Crystal; Space group; Method; Atomic volume [Å³/atom]; measured
Ag₄Ga₂La; Cmmm; PBEsol; 19.4; -
AgNdO₂; R3̄m; r²SCAN; 18.5; -
In₄Se₃; Pnnm; r²SCAN+rVV10; 27.7; -
ordered ZnSn₀.₅Ge₀.₅N₂; I4̄; r²SCAN; 12.4; -
Ba₃CrSe₅; P6₃/mcm; r²SCAN; 28.1; -
L21 AlNi₂Ta; -; r²SCAN+rVV10; 12.9; -
NY₂; R3̄m; rev-vdW-DF2; 20.6; -
Bi₂Ge₂S₅; P3̄m1; rev-vdW-DF2; 23.4; -
CoRu; Pmma; r²SCAN; 12.1; -
CaCdO₂; R3̄m; HSE06; 13.3; -
Ba₃P₄; Fdd2; r²SCAN; 30.4; volume = 29.74 Å³/atom (diffraction)
CuMn4GaS8; F-43m; r²SCAN; 18.2; -
Bi2Sn3Te6; R-3m; r²SCAN+U; 34.2; -
Ge₂Th₃; P4/mbm; r²SCAN+rVV10; 26.3; volume = 26.51 Å³/atom (diffraction)
Ba2MgGe2O7; P-421m; r²SCAN; 16.3; -
As₂Bi₄S₃; P3̄m1; r²SCAN+rVV10; 27.1; -